CoNiCu [I4mm, #107] / PBEsol / density of states within about 0.2 eV of the Fermi level: 0.920 states/eV per atom / mean Fermi velocity: 3.120 10⁵ m/s / spin polarisation near the Fermi level: -61.41 % / largest spin moment on one atom: 1.761 μB
Ta2W2CN3 [Imm2, #44], uniaxially strained by +2.4% along [100], zero transverse strain / SCAN / density of states within about 0.2 eV of the Fermi level: 0.236 states/eV per atom
Ga4Sb3P [P-43m, #215] / PBE (remark: doubtful) / density of states within about 0.2 eV of the Fermi level: 0.023 states/eV per atom
L10 NiFe [P4/mmm, #123], +2% (001) biaxial strain, out-of-plane dimension fixed / PBEsol / density of states within about 0.2 eV of the Fermi level: 0.647 states/eV per atom / mean Fermi velocity: 4.421 10⁵ m/s / spin polarisation near the Fermi level: -47.31 % / largest spin moment on one atom: 2.626 μB / energy relative to the unstrained cell: 10.92 meV/atom / mean in-plane stress, positive in tension: 8.572 GPa [experimental value: unstrained NiFe (alloy, Fm-3m): ordered moment 2.6 μB (for Fe, neutron diffuse scattering)]
CdRuPBi [R3m] / LDA / density of states within about 0.2 eV of the Fermi level: 0.573 states/eV per atom / mean Fermi velocity: 4.966 10⁵ m/s
BiBa2NbO6 [P4/mmm, #123] / PBEsol / density of states within about 0.2 eV of the Fermi level: 0.131 states/eV per atom
HfTa2TiSi4 [Pmmm, #47], under 15 GPa / PBE / density of states within about 0.2 eV of the Fermi level: 0.444 states/eV per atom
BaIrAgIn2 [I4mm, #107], uniaxially strained by +1% along [110], zero transverse strain / r2SCAN / density of states within about 0.2 eV of the Fermi level: 0.578 states/eV per atom / energy relative to the unstrained cell: 0.400 meV/atom / uniaxial stress, positive in tension: 0.698 GPa